DFT results

(10-10) 8H-BaMnO3 surface
functional: r2SCAN+U
remark: may be polar
surface energy γ: 1.22 J/m2

(010) orthorhombic MgZnGa2 surface (Pnma, no. 62)
functional: r2SCAN
surface energy γ: 0.74 J/m2

orthorhombic La2GaP (Cmcm, no. 63)
functional: HSE06
total magnetic moment per atom: 0.00 μ_B/atom

cubic HfRh3 (Pm-3m, no. 221)
functional: r2SCAN
average volume per atom: 15.0 Å^3/atom
experiment: volume 14.96 Å³/atom (diffraction)